DFT-r2SCAN predicts that CN3Zr4 in Cmmm, No. 65 has a B_0 of 255 GPa.
r2SCAN+rVV10 predicts that Te2TlY3 in Immm, No. 71 has a B_0 of 62 GPa.
DFT-r2SCAN predicts that TiRh4In3 in Im-3m has a B_0 of 183 GPa.
r2SCAN+U predicts that LaO4W in P2/c, No. 13 has a B_0 of 151 GPa.
r2SCAN+rVV10 predicts that CSc3 in P-3m1, No. 164 has a B_0 of 79 GPa.
DFT-r2SCAN predicts that Ti4TaIr in P4/mmm has a B_0 of 158 GPa.
r2SCAN+rVV10 gives ErI6KNa2 in C2, No. 5 a B_0 of 12 GPa.
r2SCAN+rVV10 predicts that Bi2Sn2Te5 in P-3m1, No. 164 has a B_0 of 34 GPa.
DFT-r2SCAN predicts that CV3 in C2221, No. 20 has a B_0 of 228 GPa.
r2SCAN+U predicts that Lu2Mo4O15 in P-1 has a B_0 of 70 GPa.
DFT-r2SCAN predicts that NiPdTe in Pnma has a B_0 of 130 GPa.
r2SCAN+rVV10 predicts that Al2La4O9 in P21/c, No. 14 has a B_0 of 120 GPa.
DFT-r2SCAN gives FePS in P21/c a B_0 of 170 GPa.
DFT-r2SCAN gives AuCo11Ga24 in I4/mmm, No. 139 a B_0 of 127 GPa.
DFT-r2SCAN predicts that GaNi2Zn in Fm-3m, No. 225 has a B_0 of 175 GPa.
r2SCAN+rVV10 gives rock-salt samarium monobismuthide a B_0 of 59 GPa. When it is measured, the bulk modulus is 68 GPa (synchrotron powder XRD under pressure at room temperature).
r2SCAN+rVV10 gives I2La2Pd in R-3m, No. 166 a B_0 of 25 GPa.
DFT-r2SCAN predicts that Ba4Cu2O7 in Cmmm has a B_0 of 48 GPa.
DFT-r2SCAN gives BeO3Sr2 in C2/c, No. 15 a B_0 of 86 GPa.
r2SCAN+rVV10 predicts that Pd6SnSr2 in C2/m, No. 12 has a B_0 of 102 GPa.
r2SCAN+U predicts that pseudobrookite-type ferrous dititanate has a B_0 of 185 GPa.
r2SCAN+rVV10 gives AsSeZr in Immm, No. 71 a B_0 of 104 GPa.
DFT-r2SCAN gives ZrTa2Al4 in I4/mmm a B_0 of 145 GPa.
r2SCAN+rVV10 gives CaNiRa in P21/m, No. 11 a B_0 of 16 GPa.